DFT results

r2SCAN+D3(BJ) run on K2PBr5 (I4mm) (remark: without LO-TO splitting) finished: highest Γ-point phonon frequency = 394 cm-1
GFN1-xTB (tight binding) run on Mo4S7Te (R3m) finished: wavenumber of the lowest-lying optical phonon at the Brillouin zone centre (negative if imaginary) = -117.4 cm-1
Stillinger-Weber (force field) run on Hg2Zn3S2Te3 (Imm2, orthorhombic), +2% uniaxial strain along [100] finished: E(ε) − E(0) = 1.763 meV per atom, axial stress under uniaxial loading (tensile positive) = 1.026 GPa
r²SCAN run on ordered Pt3Si0.5Ge1.5 (C2/m, monoclinic) finished: wavenumber of the lowest-lying optical phonon at the Brillouin zone centre (negative if imaginary) = 44.53 cm-1
PET-OMat-S (machine-learned potential) run on Na6S2Se (I4/mmm, tetragonal) finished: Hill shear modulus = 14.57 GPa, VRH-averaged elastic modulus E = 36.35 GPa, elastic stiffness constant C11 = 43.03 GPa, elastic stiffness constant C12 = 14.43 GPa, elastic stiffness constant C13 = 13.83 GPa, elastic stiffness constant C33 = 46.16 GPa
GGA-PBEsol run on MgGeP2O8 (C2/m, monoclinic), -2% uniaxial strain along [001] (remark: without LO-TO splitting) finished: highest Γ-point phonon frequency = 1225 cm-1
r²SCAN run on Zn2SnGeP4 (I-4, tetragonal), +3.6% shear strain between [100] and [001] finished: average nearest-neighbor distance = 2.365 Å, minimum first-shell distance around P = 2.331 Å, longest P–X distance (X = first-shell neighbor) = 2.521 Å
r²SCAN run on Ni2CuSn (I4/mmm, tetragonal) finished: average DOS within approximately ±0.2 eV of the Fermi level = 0.567 states/eV per atom, mean carrier speed at the Fermi energy = 5.281 10⁵ m/s, orientationally averaged unscreened plasma frequency = 6.503 eV, intraband plasma frequency ω_p (E ∥ ab) = 5.783 eV, Drude plasma frequency for light polarized along c = 7.744 eV, direction-averaged ρλ = 7.478 10⁻¹⁶ Ω m²
HISS run on YAgP (P-6m2, hexagonal) finished: average DOS within approximately ±0.2 eV of the Fermi level = 0.401 states/eV per atom, mean carrier speed at the Fermi energy = 5.325 10⁵ m/s, Hill shear modulus = 37.69 GPa, VRH-averaged elastic modulus E = 100.5 GPa, elastic stiffness constant C11 = 171.3 GPa, elastic stiffness constant C12 = 133.1 GPa
r²SCAN run on Ba5Mg (P4/mmm, tetragonal) finished: average DOS within approximately ±0.2 eV of the Fermi level = 1.560 states/eV per atom, orientationally averaged unscreened plasma frequency = 1.996 eV, intraband plasma frequency ω_p (E ∥ ab) = 2.215 eV, Drude plasma frequency for light polarized along c = 1.462 eV, direction-averaged ρλ = 34.16 10⁻¹⁶ Ω m², ρλ perpendicular to the c-axis = 27.75 10⁻¹⁶ Ω m²
PET-OMAD-S (machine-learned potential) run on ZnGa2SiN4 (Pmm2, orthorhombic) finished: mean atomic volume = 10.9 A^3/atom
r2SCAN+D3(BJ) run on LuZrSbO6 (P312, trigonal) finished: electron band mass = 0.49 mₑ
Stillinger-Weber (force field) run on Cd3HgSSeTe2 (Cm, monoclinic) finished: mean atomic volume = 29.9 A^3/atom
GGA-PBEsol run on CaAl2S4 (Cccm, orthorhombic) finished: Hill shear modulus = 26.40 GPa, VRH-averaged elastic modulus E = 66.11 GPa, Voigt-Reuss-Hill Poisson ratio ν_VRH = 0.252, longitudinal sound velocity v_l (polycrystalline) = 5.659 km s⁻¹, S-wave velocity of the polycrystalline material = 3.257 km s⁻¹
PET-OMat-S (machine-learned potential) run on Cu2PbTe3 (Imm2, orthorhombic) finished: formation energy per atom = -0.11 eV per atom
GGA-PBEsol run on NbV2Si6 (C222, orthorhombic) finished: mean atomic volume = 13.2 A^3/atom
r²SCAN run on EuAgSeF (P4/nmm, tetragonal), +1% uniaxial strain along [110] finished: magnetic moment per atom = 1.75 μ_B/atom
DFT-LDA run on MgMn3STe3 (C2, monoclinic) finished: largest on-site spin moment = 3.713 μB
LDA (VWN) run on SrLaPS (R3m, rhombohedral) finished: computed E_gap = 0.82 eV
DFT-LDA run on YHfN (P-6m2, hexagonal) finished: mean atomic volume = 16.6 A^3/atom
TPSSh run on SrZn2N2 (P-3m1, trigonal) finished: computed E_gap = 1.18 eV; vs experiment: band gap = 1.6 eV (powder)
GGA-PBEsol run on Sr2BeP2 (Cmc21) finished: wavenumber of the lowest-lying optical phonon at the Brillouin zone centre (negative if imaginary) = 77.06 cm-1
PET-OMat-S (machine-learned potential) run on Cd5S2Se2Te (I-4m2) (remark: without LO-TO splitting) finished: highest Γ-point phonon frequency = 251 cm-1
HSE run on AgIrCuAl3 (P2/m) finished: computed E_gap = 0.00 eV